AlBIn$_{2}$P$_{4}$ (space group #38); HSE06 hybrid DFT; calculated largest gap near E$_{F}$ 0.993 eV; calculated gap between the highest occupied and lowest unoccupied levels 0.993 eV
Al$_{2}$InP$_{2}$Sb (space group #8), Se substituting for P (SeP) (next to 2 Al and 2 In), x_Se = 25%; DFT-LDA; calculated largest gap near E$_{F}$ 0.787 eV; calculated gap between the highest occupied and lowest unoccupied levels 0.000 eV
K$_{3}$NbSe$_{2}$Te$_{2}$ (space group #42), neutral Nb vacancy (VNb), 32-atom simulation cell; AM05 (remark: doubtful); calculated largest gap near E$_{F}$ 0.384 eV
La2MoO6 (space group I41/acd), Ni substituting for Mo, 1 in 4; r²SCAN0; calculated largest gap near E$_{F}$ 2.312 eV; calculated gap between the highest occupied and lowest unoccupied levels 2.230 eV; vs measured: La2MoO6 (I41/acd): optical gap = 3.65 eV (at an unstated temperature, by reflection spectroscopy, on a powder)
ordered GaTe$_{0.375}$S$_{0.625}$ (space group #1); CAM-B3LYP; calculated largest gap near E$_{F}$ 3.603 eV; calculated gap between the highest occupied and lowest unoccupied levels 3.603 eV
Ge$_{2}$O$_{8}$TiZr (space group #3); HSE06 hybrid DFT; calculated largest gap near E$_{F}$ 4.388 eV; calculated gap between the highest occupied and lowest unoccupied levels 4.388 eV
Na$_{2}$SbScTe$_{4}$ (space group #10), neutral Te-on-Sb antisite defect (TeSb), 32-atom simulation cell; HSE06 hybrid DFT; calculated largest gap near E$_{F}$ 0.941 eV; calculated gap between the highest occupied and lowest unoccupied levels 0.000 eV
LiYW$_{2}$O$_{8}$ (lithium yttrium tungstate) (space group #13), neutral O vacancy (VO) (site 4 of 4), 48-atom simulation cell; HSE06 hybrid DFT; calculated largest gap near E$_{F}$ 3.175 eV; calculated gap between the highest occupied and lowest unoccupied levels 1.953 eV
ordered PbS$_{0.75}$Se$_{0.25}$ (space group #47), Te substituting for Se (TeSe), substituted fraction x = 1/4; GW (G0W0 from r²SCAN); calculated largest gap near E$_{F}$ 0.728 eV; calculated gap between the highest occupied and lowest unoccupied levels 0.728 eV
AgFeZr2F11 (space group C2/m); MN15 (remark: doubtful); calculated largest gap near E$_{F}$ 6.018 eV
Ba2GeP2 (space group P21/c); GW (G0W0 from r²SCAN); calculated largest gap near E$_{F}$ 1.080 eV; calculated gap between the highest occupied and lowest unoccupied levels 1.080 eV
GeN$_{3}$Sr$_{3}$ (space group #148), neutral Sr vacancy (VSr), 28-atom simulation cell; HSE06 hybrid DFT; calculated largest gap near E$_{F}$ 0.658 eV; calculated gap between the highest occupied and lowest unoccupied levels 0.658 eV
Cd2Hg2SeTe3 (space group Pm); HSE06 hybrid DFT; calculated largest gap near E$_{F}$ 0.250 eV; calculated gap between the highest occupied and lowest unoccupied levels 0.250 eV
Sr2SnO4 (space group Cmce), Rh substituting for Sn, 1 in 4; HSE06 hybrid DFT; calculated largest gap near E$_{F}$ 1.784 eV; calculated gap between the highest occupied and lowest unoccupied levels 1.784 eV; net spin magnetic moment per cell 1 μ_B; maximum site-projected spin moment 0.628 μ_B; vs measured: undoped Sr2SnO4 (Cmce): optical gap = 4.6 eV (roughly, at an unstated temperature, by optical absorption)
InP (indium(III) phosphide), Ta substituting for In (TaIn), substituted fraction x = 1/16; DSH; calculated largest gap near E$_{F}$ 0.751 eV; calculated gap between the highest occupied and lowest unoccupied levels 0.662 eV; net spin magnetic moment per cell 2 μ_B; maximum site-projected spin moment 1.175 μ_B; vs measured: undoped InP (F-43m): band gap = 1.35 eV (300 K)
hexagonal GaO$_{3}$Y (space group #185); evGW0@r²SCAN; calculated largest gap near E$_{F}$ 5.189 eV; calculated gap between the highest occupied and lowest unoccupied levels 5.189 eV
AlIn$_{5}$P$_{4}$Sb$_{2}$ (space group #1), As substituting for P (AsP) (site 2 of 4), substituted fraction x = 1/8; HSE06 hybrid DFT; calculated largest gap near E$_{F}$ 0.467 eV; calculated gap between the highest occupied and lowest unoccupied levels 0.467 eV
In4Ga3P6As (space group Imm2); DFT (PBEsol); calculated largest gap near E$_{F}$ 0.715 eV; calculated gap between the highest occupied and lowest unoccupied levels 0.715 eV
GeIn$_{2}$MnO$_{6}$ (space group #146), neutral In-on-Mn antisite defect (InMn), 40-atom simulation cell; HISS (remark: doubtful: the moment doesn't fit the electron count, so bands are partly filled on this k-mesh); calculated largest gap near E$_{F}$ 2.499 eV; calculated gap between the highest occupied and lowest unoccupied levels 0.000 eV; net spin magnetic moment per cell 15 μ_B; maximum site-projected spin moment 4.358 μ_B
ordered Rb$_{0.5}$Na$_{2.5}$As (space group #71), neutral Rb vacancy (VRb), 32-atom simulation cell; Hartree-Fock (remark: doubtful: the run may have ended in a false, metastable or unconverged electronic or spin state); calculated largest gap near E$_{F}$ 3.456 eV; calculated gap between the highest occupied and lowest unoccupied levels 3.456 eV
Cd2SeTe (space group P3m1); HSE06 hybrid DFT; calculated largest gap near E$_{F}$ 1.049 eV; calculated gap between the highest occupied and lowest unoccupied levels 1.049 eV
rutile stannic oxide (space group #136), Ru substituting for Sn (RuSn), substituted fraction x = 1/8; HSE06 hybrid DFT; calculated largest gap near E$_{F}$ 2.440 eV; calculated gap between the highest occupied and lowest unoccupied levels 2.440 eV; net spin magnetic moment per cell 2 μ_B; maximum site-projected spin moment 1.366 μ_B; vs measured: undoped SnO2 (P42/mnm): band gap = 3.6 eV (300 K, optical)
half-Heusler GePdZr; WC; calculated largest gap near E$_{F}$ 0.660 eV; calculated gap between the highest occupied and lowest unoccupied levels 0.660 eV
CsCuSe$_{2}$Zn (space group #67), S substituting for Se (SSe), x_S = 6.25%; HSE06 hybrid DFT; calculated largest gap near E$_{F}$ 3.038 eV; calculated gap between the highest occupied and lowest unoccupied levels 3.038 eV
BeNa$_{2}$S$_{2}$ (space group #15), O substituting for S (OS), substituted fraction x = 1/12; HSEsol; calculated largest gap near E$_{F}$ 4.128 eV; calculated gap between the highest occupied and lowest unoccupied levels 4.128 eV
AgAu$_{2}$CsSe$_{2}$ (space group #12); vdW-DF; calculated largest gap near E$_{F}$ 1.905 eV; calculated gap between the highest occupied and lowest unoccupied levels 1.905 eV
InGa3As4 (space group P3m1), neutral In vacancy, 32-atom cell; HSE06 hybrid DFT (remark: doubtful); calculated largest gap near E$_{F}$ 0.668 eV; vs measured: In0.25Ga0.75As (alloy, F-43m): band gap = 1.18 eV (film, strained on GaAs, optical measurement)
hexagonal potassium lithium sulfate; HSE06 hybrid DFT; calculated largest gap near E$_{F}$ 7.194 eV; calculated gap between the highest occupied and lowest unoccupied levels 7.194 eV
BeHg$_{3}$Te$_{4}$ (space group #215), Al substituting for Hg (AlHg), substituted fraction x = 1/12; HSE06 hybrid DFT; calculated largest gap near E$_{F}$ 0.831 eV; calculated gap between the highest occupied and lowest unoccupied levels 0.000 eV
N$_{7}$Sc$_{4}$Y$_{3}$ (space group #107); HSE06 hybrid DFT; calculated largest gap near E$_{F}$ 0.988 eV; calculated gap between the highest occupied and lowest unoccupied levels 0.988 eV
ZrGeO4 (space group C2/c), Ir substituting for Ge, 1 in 4; vdW-DF2 (remark: doubtful); calculated largest gap near E$_{F}$ 1.377 eV
SrCaMgPSb (space group Cmc21), neutral Mg vacancy, 30-atom cell; DFT (PBEsol); calculated largest gap near E$_{F}$ 0.935 eV; calculated gap between the highest occupied and lowest unoccupied levels 0.000 eV